AlSr2NbO6 (P4/mmm), P4/mmm atomic arrangement with 33% mixed pairs by HSE06@PBE -> computed band gap 2.51 eV
Mn6GaGe (P4/mmm), biaxial ε∥ = +1%, (100) plane by PET-OMat-S (machine-learned potential) -> energy relative to the unstrained cell 0.827 meV/atom, mean in-plane stress, positive in tension 1.005 GPa
SnGe (P63mc) by AM05 -> density of states within about 0.2 eV of the Fermi level 0.038 states/eV per atom
CdZnTe2 (Pm) by GLLB-SC -> computed smallest direct gap 1.505 eV
B6P (R-3m) by DFT-PBEsol -> formation energy -0.29 eV per atom; vs experiment: formation enthalpy -129.7 kJ/mol (298 K, from white phosphorus; uncertainty up to 25 kcal/mol; assumed Debye temperature used, vapour equilibrium)
Nb2AlC (P63/mmc), constrained to the Zr2AlC lattice by DFT-r2SCAN -> elastic constant C33 140.8 GPa, elastic constant C44 78.55 GPa, Poisson's ratio (Hill average) 0.095, longitudinal speed of sound in a polycrystal 5.554 km/s, transverse speed of sound in a polycrystal 3.715 km/s, elastic Debye temperature 466.4 K; vs experiment: Nb2AlC (P63/mmc): longitudinal speed of sound 7.12 km/s (by ultrasonic pulse echo, on a polycrystal), transverse speed of sound 4.31 km/s (by ultrasonic pulse echo, on a polycrystal); unstrained Nb2AlC (P63/mmc): Poisson's ratio 0.21 (polycrystal, ultrasonic speeds of sound), Debye temperature 540 K (polycrystal, calorimetric, low-temperature heat capacity)
Ba2In3GaO8 (P3) by DFT-r2SCAN -> volume 18.4 Å³ per atom
VOCl, sheet by DFT-HSE06 -> largest spin moment on one atom 1.870 μB
Lu5CuSe6S2 (R3m) by DFT-PBEsol -> electron effective mass 0.43 electron masses
ScNiBi2 (P4/nmm), at 0.5 gigapascals by DFT-r2SCAN -> lattice constant a 4.450 Å, lattice constant c 8.958 Å, density 9.767 g/cm³, mean distance to the nearest neighbour 2.842 Å, shortest distance from Ni to its first shell of neighbours 2.626 Å, longest distance from Ni to its first shell of neighbours 3.146 Å
AlGaS2Se (Cmc21), biaxial ε∥ = +0.8%, (010) plane by rev-vdW-DF2 -> computed smallest direct gap 2.184 eV
Sc5RhPd4 (P4/mmm), biaxial ε∥ = -1%, (100) plane by r2SCAN-L -> density of states within about 0.2 eV of the Fermi level 0.617 states/eV per atom